Calculated properties

[DFT-PBEsol] AuAg4CuSn4 (Pm, monoclinic), at 1 GPa: maximum first-shell bond length around tin = 3.246 Å, relative change in volume ΔV/V0 = -1.189 %
[DFT-r2SCAN] VMoCr2C2 (Pm, monoclinic): Debye temperature ΘD from the average sound velocity = 693.4 K
[DFT-r2SCAN] HfMn2Ni9 (P4/mmm, tetragonal), +1.5% uniaxial strain along [100]: magnetization M = 0.94 Bohr magnetons per atom
[DFT-r2SCAN] ThTeF2 (Pmmn, orthorhombic): lattice parameter a = 4.209 Å, b-axis length = 5.832 Å, unit cell dimension c = 6.352 Å, calculated density = 8.469 g/cm3, mean distance to the closest neighbouring atom = 2.659 Å
[DFT-r2SCAN] hexagonal ZrO, at 15 GPa: volume per atom = 12.1 A^3/atom [experiment: ZrO (Fm-3m) at ambient pressure: volume = 12.33 Å³/atom (diffraction)]
[DFT (LDA)] NbRh3B (Pm-3m, cubic): density of electronic states g(E) within roughly 0.2 eV on either side of the Fermi level = 1.326 states/eV per atom
[DFT-r2SCAN] LaNiRuSn2 (P4/nmm, tetragonal): E_form = -0.54 eV per atom
[MACE-MPA-0 (machine-learned potential)] ε-AuSn2: volume per atom = 25.5 A^3/atom [experiment: volume = 23.72 Å³/atom (diffraction)]
[DFT-PBEsol] ScFeC2 (Amm2): orbital contribution to the magnetic moment of the most magnetic element = 0.024 μ_B
[PET-OMat-S (machine-learned potential)] Cu2SnSiP4 (I-4): elastic stiffness constant C44 = 31.30 GPa, Poisson's ratio (Voigt–Reuss–Hill average) = 0.372
[SCAN] CsK2TlCl4 (P2/m), +1.5% biaxial strain in the (010) plane: strong-absorption onset (α = 10 μm⁻¹) = 4.812 eV, 589 nm reflectivity = 7.383 %, index of refraction at 589 nm = 1.746, extinction coefficient k at 589 nm = 0.000, index of refraction at 193 nm = 1.461, extinction coefficient k at 193 nm = 0.639
[PBE0] Pb3S2Te (P-3m1, trigonal): theoretical Eg = 1.35 eV